NaCl-type cesium iodide, -3% biaxial strain parallel to (001) by PET-MAD-S 1.6 (machine-learned potential) (remark: without LO-TO splitting) -> highest zone-center phonon frequency 77 cm-1; vs measured: unstrained CsI (Pm-3m): highest zone-centre phonon = 63.7 cm⁻¹ (give or take 1.7)
zinc oxide by PET-OMat-S (machine-learned potential) (remark: without LO-TO splitting) -> highest zone-center phonon frequency 512 cm-1; vs measured: highest zone-centre phonon = 551.7 cm⁻¹ (single crystal, 10 K, inelastic neutron scattering)
Sc2GaAlO6 (R3) by MACE-MPA-0+D3(BJ) (machine-learned potential) -> elastic constant C44 89.72 GPa, Poisson's ratio (Hill average) 0.305, longitudinal speed of sound in a polycrystal 8.299 km/s, transverse speed of sound in a polycrystal 4.394 km/s, elastic Debye temperature 669.1 K
Ga4PAs3 (P-4m2) by PBE+D3(BJ) -> theoretical smallest direct gap 0.631 eV; vs measured: Ga4PAs3 (alloy, F-43m): band gap = 1.72 eV (film, photoluminescence)